DFT results

r2SCAN predicts that a (100) film of WMoCr (about 9 Å thick (on the ordered crystal's own axes)) has a theoretical VBM–CBM gap of 0.00 eV. rVV10 gives a sheet of MnPd2O6 (space group P-31m) (1 layer) a theoretical VBM–CBM gap of 1.12 eV. HSE06 gives tetragonal MnCu3Al4(110) (space group P4/mmm) (t_film = 10.3 Å) a theoretical VBM–CBM gap of 0.00 eV. HSE06 predicts that tetragonal ZrIn2Al(100) (space group I4/mmm) (t_film = 4.1 Å) has a theoretical VBM–CBM gap of 0.00 eV. sX-LDA predicts that a (001)-oriented surface of monoclinic KICl2 (potassium dichloroiodate(I)) (space group C2/c) (t_film = 17.3 Å) has a theoretical VBM–CBM gap of 3.03 eV. r2SCAN+SOC gives the (110) surface of BaCa2Mg (space group P4mm) (11.6 Å film) a theoretical VBM–CBM gap of 0.00 eV. HSE06 gives orthorhombic SrAg2InGa (space group Imm2) a theoretical VBM–CBM gap of 0.00 eV. HSE06 gives orthorhombic Ba2CaTi3F18 (space group Immm) a theoretical VBM–CBM gap of 6.76 eV. mBEEF gives monoclinic Pb3SeTe2(010) (space group C2/c) (t_film = 13.4 Å) a theoretical VBM–CBM gap of 1.14 eV. WC gives monoclinic MgV2O6 (magnesium metavanadate) (space group C2/m) a theoretical VBM–CBM gap of 2.57 eV. LDA gives monoclinic Sc4SbTeS3 (space group Cm) a theoretical VBM–CBM gap of 0.00 eV. PBEsol gives rhombohedral MgSc2Se(11-20) (space group R-3m) (t_film = 7.2 Å) a theoretical VBM–CBM gap of 0.00 eV. PBEsol+D3(BJ) gives rhombohedral CdAlAsSe(11-20) (space group R3m) (t_film = 4.1 Å) a theoretical VBM–CBM gap of 2.17 eV. HSE06 predicts that Na3TaS4 (space group I-42m) has a theoretical VBM–CBM gap of 3.77 eV. HSE06 gives orthorhombic Y6Rh5Pd (space group Cmmm) a theoretical VBM–CBM gap of 0.00 eV. In the lab, Bi2Te3 (rhombohedral tetradymite, R-3m) shows a band gap of 0.14 eV (film, 10 layers, 300 K, ARPES). evGW0@r2SCAN gives a sheet of rhombohedral Bi2Te3 (bismuth(III) telluride) (space group R3m) (1-layer slab) a theoretical VBM–CBM gap of 1.59 eV. HSE03 gives the (100) surface of Fe2Co2Al7 (space group C2/m) (8.9 Å film) a theoretical VBM–CBM gap of 0.00 eV. PBEsol predicts that monoclinic Sc8C2O(110) (space group C2/m) (t_film = 5.6 Å) has a theoretical VBM–CBM gap of 0.00 eV. HSE12s+SOC gives tetragonal FrLiPo (space group P4/nmm) a theoretical VBM–CBM gap of 1.04 eV. HSE06+D3 predicts that a sheet of rhombohedral TiSn2S6 (space group R-3) (2-layer stack) (remark: doubtful: the cells may differ in a second way, such as a distortion that only some of them made, so their differences needn't come from the stated change) has a theoretical VBM–CBM gap of 1.43 eV. HISS gives the (10-10) surface of CoIn8 (space group P-62m) (13.5 Å film) a theoretical VBM–CBM gap of 0.00 eV. HSE06 predicts that hexagonal MgCuP(10-10) (space group P63mc) (t_film = 6.8 Å) has a theoretical VBM–CBM gap of 0.71 eV. r2SCAN+SOC gives tetragonal Mg4In4Sn(001) (space group I4/mmm) (t_film = 8.8 Å) a theoretical VBM–CBM gap of 0.00 eV. HSE06+D3 gives monoclinic HfSnPtSe6 (space group Cm) a theoretical VBM–CBM gap of 1.58 eV.